DFT results

We ran PET-OMat-S (machine-learned potential) on IrPdNi₂Si₄ [Pm, no. 6] and found that its arithmetic mean of the Voigt and Reuss shear moduli is 69.56 GPa and its VRH Young's modulus is 183.4 GPa. When TiMo₃S₈ [P6̄m2, no. 187] (biaxial ε∥ = -2%, (0001) plane) is calculated with r²SCAN+D3(BJ), the lattice parameter a is 3.140 angstrom, the lattice parameter c is 24.64 angstrom, the density ρ is 4.673 g cm⁻³, the ⟨dNN⟩ is 2.390 angstrom, the shortest Mo–neighbor distance in the first coordination shell is 2.393 angstrom and the maximum first-shell bond length around molybdenum is 2.394 angstrom. We ran PET-OMAD-S (machine-learned potential) on HgZnSSe [R3m] (-1.2% uniaxial strain along [0001]) and found that its E_strain is 0.912 meV atom⁻¹ and its uniaxial stress (+ tensile, − compressive) is -1.018 GPa. When TiZr₂O₆ [I4/mmm, no. 139] is calculated with SevenNet-0 (machine-learned potential), the formation energy from the elements is -3.13 eV/atom. When ordered GeS₀.₁₂₅Se₀.₅Te₀.₃₇₅ [Pm, no. 6] (+1.5% strain applied along the [010] axis) is calculated with DFT-LDA, the calculated band gap is 0.49 eV. We ran r2SCAN meta-GGA on NbO [Pm3̄m, no. 221] (biaxial ε∥ = -1%, (001) plane) and found that its density of electronic states g(E) within roughly 0.2 eV on either side of the Fermi level is 0.331 states/eV per atom, its E_strain is 5.133 meV atom⁻¹ and its mean in-plane stress σ∥ (positive = tensile) is -6.679 GPa. When ordered Mg₀.₅Zn₀.₅O [P3m1, no. 156] (biaxial ε∥ = -1.5%, (0001) plane) is calculated with DFT (PBEsol) (remark: without LO-TO splitting), the top zone-centre optical mode is 549 cm^-1. We ran DFT (PBEsol) on AgNbO3 [Cmcm] (-0.5% uniaxial strain along [001]) and found that its lattice parameter a is 7.746 angstrom, its b-axis length is 7.840 angstrom, its lattice parameter c is 7.806 angstrom, its density ρ is 6.972 g cm⁻³, its ⟨dNN⟩ is 2.074 angstrom and its shortest Ag–neighbor distance in the first coordination shell is 2.340 angstrom. When unstrained AgNbO3 (phase not stated) is measured, the density is 6.8 g/cm³ (theoretical (X-ray) density). We ran PBE+D3(BJ) on zinc-blende BP [F4̄3m, no. 216] ([110] axis strained by -3%, remaining dimensions unchanged) and found that its calculated band gap is 0.97 eV. Experimentally, unstrained BP (F-43m) has a band gap of 2.1 eV. When La₂YTaO₇ [Cmmm, no. 65] (pressure: 5 GPa) is calculated with SCAN, the volume per atom is 14.1 Å^3/atom. We ran DFT (PBEsol) on Hf₃Co₄Ni₂Si₆ [F222, no. 22] and found that its density of electronic states g(E) within roughly 0.4 eV on either side of the Fermi level is 0.625 states/eV per atom. We ran PET-OMat-S (machine-learned potential) on PtIr₃GeSi₃ [Pm, no. 6] and found that its arithmetic mean of the Voigt and Reuss shear moduli is 80.46 GPa and its VRH Young's modulus is 211.8 GPa. When 10H-ZnS [P6₃mc, no. 186] (biaxial ε∥ = +1%, (101̄0) plane) is calculated with SevenNet-0 (machine-learned potential), the E_strain is 1.552 meV atom⁻¹ and the mean in-plane stress σ∥ (positive = tensile) is 1.218 GPa. We ran DFT (PBE) on Mg₅Zn [P2/m, no. 10] (remark: doubtful) and found that its density of electronic states g(E) within roughly 0.4 eV on either side of the Fermi level is 0.334 states/eV per atom. When RuNiAl₂ [P4/mmm, no. 123] (-0.5% strain applied along the [100] axis) is calculated with PET-OMat-S (machine-learned potential) (remark: without LO-TO splitting), the top zone-centre optical mode is 378 cm^-1. When CoCuSi₂ [Pmn2₁, no. 31] is calculated with DFT (PBE), the density of electronic states g(E) within roughly 0.2 eV on either side of the Fermi level is 0.395 states/eV per atom. We ran r²SCAN+D3(BJ) on ZrPtSe₄ [P2/m, no. 10] (pressure: 2 GPa) and found that its calculated band gap is 0.19 eV. When ordered Mg₀.₂₅Cd₀.₂₅Zn₀.₅O [Pm, no. 6] is calculated with WC, the calculated band gap is 0.67 eV. When Sn3Ge8C [Pm] is calculated with PET-OMat-S (machine-learned potential), the K0 is 54 GPa. When FePt₂Ni₉ [P4/mmm, no. 123] is calculated with DFT (PBEsol), the formation energy from the elements is -0.07 eV/atom. When Ruddlesden–Popper K₂NiF₄ (shear strain of +1.5% between the [100] and [001] directions) is calculated with DFT (PBE), the calculated band gap is 1.69 eV. When wurtzite MgTe (hexagonal wurtzite as starting point) is calculated with DFT (PBEsol) (remark: without LO-TO splitting), the top zone-centre optical mode is 261 cm^-1. When Si3GeSn2 [Imm2] (-1% uniaxial strain along [010]) is calculated with DFT (PBEsol), the lattice parameter a is 4.119 angstrom, the b-axis length is 4.093 angstrom, the lattice parameter c is 17.64 angstrom, the density ρ is 4.405 g cm⁻³, the ⟨dNN⟩ is 2.493 angstrom and the shortest Si–neighbor distance in the first coordination shell is 2.415 angstrom. We ran DFT (PBEsol) on cubic perovskite KSnI₃ [Pm3̄m, no. 221] (remark: doubtful: the gap is so narrow that the bands may be crossed or inverted) and found that its calculated band gap is 0.03 eV. When rock-salt CsF [Fm-3m] is calculated with r2SCAN meta-GGA, the hole eff. mass (directional harmonic avg.) is 1.825 m0. We ran DFT (PBEsol) on SrPbRu₂O₆ [Pmma, no. 51] (Pmma-ordered, unlike-pair fraction 33%) (remark: doubtful: it includes the strain energy of another functional's geometry) and found that its formation energy from the elements is -1.63 eV/atom. When PbZnSeTe [R3m] is calculated with SevenNet-0 (machine-learned potential), the volume per atom is 34.1 Å^3/atom. We ran DFT-LDA on CsAu [Pm3̄m, no. 221] (-2.25% strain applied along the [111] axis) and found that its hole eff. mass (directional harmonic avg.) is 0.091 m0, its E_strain is 2.137 meV atom⁻¹ and its uniaxial stress (+ tensile, − compressive) is -0.937 GPa. When ScGa2AlN4 [P3m1] (+1.2% biaxial strain in the (0001) plane) is calculated with r2SCAN meta-GGA, the calculated band gap is 2.69 eV. We ran PBE+D3(BJ) on HfSeTe [P3m1, no. 156] (-1.5% strain applied along the [11̄00] axis) and found that its mean ε_trans is 0.265 %. When Si₂GeO₆ [C222, no. 21] (biaxial ε∥ = -2%, (010) plane) is calculated with PBE+D3(BJ) (remark: doubtful), the hole eff. mass (directional harmonic avg.) is 2.838 m0. We ran PET-OMat-S (machine-learned potential) on a two-dimensional crystal of TaSe₂ and found that its minimum optical phonon frequency ω_min at the Γ point (imaginary modes negative) is 135.1 cm^-1.